Computed values

crystal & space group & system & method & remark & result & experiment \\
\hline
Bi3LiO4At2 & Amm2, #38 & - & HSE06 hybrid DFT & - & calculated minimum direct band gap 2.394 eV; directionally averaged hole effective mass (harmonic mean) 0.536 m₀ & - \\
Sn3Pb4S7 & Imm2, #44 & neutral sulfur on the lead site (S_Pb) (site 3 of 4), 28-atom simulation cell, with respect to the elemental phases & PET-OMat-S (machine-learned potential) & - & formation energy 2.75 eV & - \\
CuRu & - & slab cut parallel to the (11-20) plane, roughly 8 angstroms thick & DFT-LDA & - & work function 4.61 eV & - \\
(010) SnAu surface & Pnma, #62 & 10.7 Å thin film & r2SCAN meta-GGA & - & work function 4.41 eV & - \\
γ-manganese dioxide & C2/m, #12 & - & DFT-LDA & not the ground state & maximum spin magnetic moment on a single atom 2.897 μB & MnO2 (rutile, P42/mnm): ordered moment 2.34 μB (for Mn, neutron scattering) \\
D022 VAl3 & I4/mmm & (100) surface, 3.7 Å film & DFT-LDA & - & work function 4.22 eV & - \\
Al8HfSc3 & R3m, #160 & scandium-site yttrium (Y_Sc) (next to 12 Al, 1 Hf and 3 Sc), 1 in every 12 substituted & vdW-DF-cx & - & near-Fermi-level density of states (DOS, window half-width ≈ 0.4 eV) 0.502 states/eV per atom & - \\
Ba4GaGe7 & P-6m2 & - & r2SCAN meta-GGA & doubtful: the k-mesh, or the interpolation on it, may be too coarse & lattice parameter a 8.847 Å; lattice parameter c 4.967 Å; average distance d_avg from Ga to the 3 nearest atoms 2.526 Å; average distance d_avg from Ge to the 3 nearest atoms 2.558 Å & - \\
AuPdPtMg & Pmmm, #47 & magnesium-site lead (Pb_Mg), 1 in every 8 substituted & r²SCAN+rVV10 & - & substitution energy 1.22 eV & - \\
Ba2In3Bi2 & - & (100) film, about 12 Å thick (on the ordered crystal's own axes), with Sb for the outermost Bi & HSE06 hybrid DFT & - & calculated bandgap energy 0.00 eV & - \\
ordered MgAl0.5Ga1.5S2Se2 & P1, #1 & - & GGA-PBEsol & - & shear modulus (VRH average) 20.11 GPa; Young's modulus (Voigt–Reuss–Hill average) 51.26 GPa; maximum zone-centre vibrational frequency of the computational cell 431.3 1/cm; energy relative to the composition-weighted average of MgGa2S2Se2 and MgAl2S2Se2 in their P1 forms 0.362 meV/atom; Hill-averaged Poisson ratio 0.275; longitudinal acoustic velocity (polycrystalline average) 4.182 km/s & - \\
(001) AuPtCa4 surface & C2/c, #15 & 8.2 Å thin film & WC & - & work function 2.07 eV & - \\
magnesium metavanadate & C2/m, #12 & vanadium-site tin (Sn_V), 1 in every 12 substituted & HISS & - & net spin magnetization integrated over the cell 1 μB; maximum spin magnetic moment on a single atom 0.839 μB & - \\
Hf3Zr2S6Se4 & P3m1 & - & HSE06+D3(BJ) & - & calculated largest energy gap near the Fermi level 0.922 eV; calculated HOMO-LUMO gap 0.922 eV & - \\
Al6Zn2Sc3Hf & R3m, #160 & - & HSE06 hybrid DFT & - & near-Fermi-level density of states (DOS, window half-width ≈ 0.4 eV) 0.475 states/eV per atom & - \\
SrOs2O6 & P-31m & - & GGA-PBEsol & doubtful: so small a gap may close between the k-points & calculated bandgap energy 0.05 eV & - \\